Ti2NiAl [I4/mmm], (100) surface, 8.2 Å film by optPBE-vdW => work function 4.3 eV
hexagonal Y6RuGa2 [P-62m, #189] by optPBE-vdW (remark: doubtful: it includes the strain energy of another functional's geometry) => formation energy -0.4 eV per atom
trigonal SrBeAsH [P3m1, #156], neutral As monovacancy, relative to the pure elements, supercell of 36 atoms by PET-OMat-S (machine-learned potential) => formation energy 3.9 eV
monoclinic GaAlNSb [Cc, #9], (010) facet, 11.2 Å slab by r2SCAN meta-GGA => surface energy 0.6 J/m²
CdCl2 [R-3m] by rev-vdW-DF2 => volume 25 Å³ per atom; vs expt.: volume = 24.94 Å³/atom (diffraction)
orthorhombic iridium tetrafluoride [Fdd2, #43], (100) facet, 9.4 Å slab by DFT (PBEsol) (remark: doubtful) => work function 7.2 eV
tetragonal HfV2Ga4 [I4/mmm, #139], (101) facet, 8.0 Å slab by vdW-DF3-opt1 => density of states within about 0.2 eV of the Fermi level 0.839 states/eV per atom
monoclinic AgAsO3 [C2/m, #12], (110) facet, 12.2 Å slab by r2SCAN meta-GGA => ionization energy 6.4 eV
tetragonal ordered AlP0.75As0.25 [P-4m2, #115], substitutional Si on the Al site (next to 4 P), 1 out of 16 by DFT (PBEsol) (remark: doubtful) => net spin moment of the cell 0.159 μB, largest spin moment on one atom 0.016 μB
HfTe, (11-20)-cut slab, ca. 7 Å thick by HSE06 hybrid DFT (remark: doubtful: this k-mesh is coarse for a metal) => ionization energy 3.7 eV
3R-copper indium oxide, substitutional Pd on the In site, 1 out of 7 by DFT (PBEsol) => theoretical gap between filled and empty levels 0.000 eV
tetragonal FeCo2Al3 [P4/mmm, #123], (101) facet, 5.4 Å slab by DFT (PBEsol) => magnetic moment 0.5 μB per atom
L21 Mn2VAl by mBEEF (remark: doubtful) => density of states within about 0.4 eV of the Fermi level 0.562 states/eV per atom, spin polarisation near the Fermi level -88.71 %, largest spin moment on one atom 1.764 μB; vs expt.: ordered moment = 1.5 μB (L21, for Mn, 298 K, neutron powder diffraction)
trigonal Mg3Nb6O11 [P-3m1, #164], substitutional Si on the O site (next to 1 Mg and 3 Nb), 1 out of 22 by r²SCAN+D3(BJ)-ATM (remark: doubtful: it includes the strain energy of another functional's geometry) => substitution energy 8.3 eV
monoclinic ordered Sn0.25Ge0.75 [C2, #5], neutral Ge monovacancy (site 3 of 5), Sn-rich case, periodic cell with 36 atoms by mBEEF (remark: doubtful: it includes the strain energy of another functional's geometry) => formation energy 2.5 eV
CaMgS2, (001) film, about 8 Å thick (on the ordered crystal's own axes), with Cd for the outermost Mg by HSE06 hybrid DFT => theoretical band gap 3.4 eV